{"formula": "CsCl-type barium sulfide", "case": "at 1.5 GPa", "experiment": "BaS (Fm-3m) at ambient pressure: volume 32.58 Å³/atom (diffraction)", "xc": "PBEsol+D3(BJ)", "volume [Å³/atom]": 25.4}
{"formula": "K2Au2TiTe4", "sg": "C222, #21", "xc": "PBEsol", "volume [Å³/atom]": 29.8}
{"formula": "GeSc4Se7", "sg": "P-3m1", "case": "+2.25% uniaxial strain along [11-20]", "xc": "LDA", "volume [Å³/atom]": 22.5}
{"formula": "RbOsF6", "sg": "R-3m, #166", "xc": "PBEsol0", "volume [Å³/atom]": 16.5}